Calculated properties

When unstrained InSb (F-43m) is measured, the volume is 34.12 Å³/atom (diffraction). With GGA-PBEsol, we obtain for indium(III) antimonide in Pmna (+3% strain applied along the [001] axis) an atomic volume of 27.6 Å³/atom.
With r²SCAN0, we obtain for CrNiF6 in R-3 ((0001) biaxial strain, ε = -2%) an atomic volume of 11.2 Å³/atom.
With rVV10, we obtain for Pb3Cl2Br4 in P-3m1 (lattice fixed to that of Sn3Cl2Br4) a computed E_gap of 2.39 eV.
Calculations on CrAsSiO in Pmmn (spiral magnetic structure, 90° turn angle) with DFT-LDA yield an electronic DOS in a window of about ±0.4 eV centered on the Fermi energy of 0.335 states/eV per atom, a maximum atom-resolved spin moment of 2.801 Bohr magnetons and a ΔE relative to the FM-initialised state of -53.72 meV per Cr atom.
With vdW-DF-C09, we obtain for La2Ni2Au in Cmmm (-1.6% biaxial strain in the (001) plane) an electronic DOS in a window of about ±0.2 eV centered on the Fermi energy of 0.801 states/eV per atom.
With WC, we obtain for In4AlP4As in R3m a harmonic average of the effective mass of holes over crystal directions of 0.142 mₑ.
With GGA-PBEsol, we obtain for Hf5ZrSe3 in R3 (lattice fixed to that of Hf5ZrS3) an elastic stiffness c33 of 272.0 GPa, an elastic stiffness c44 of 122.3 GPa, a Poisson's ratio ν_H in the Hill approximation of 0.363, a longitudinal sound speed in the polycrystalline material of 4.489 km s⁻¹, a transverse sound velocity v_t of the polycrystalline aggregate of 2.082 km s⁻¹ and a Debye temperature (elastic) of 261.9 K.
With evGW0@r²SCAN, we obtain for Mg2SeS in Pmc21 a strong-absorption onset (α = 10 μm⁻¹) of 6.006 eV, an optical reflectivity at a wavelength of 589 nm of 10.85 %, a refractive index n (λ = 589 nm) of 1.982, an extinction coefficient κ (λ = 589 nm) of 0.000, a refractive index n (λ = 193 nm) of 2.980 and an extinction coefficient κ (λ = 193 nm) of 0.303.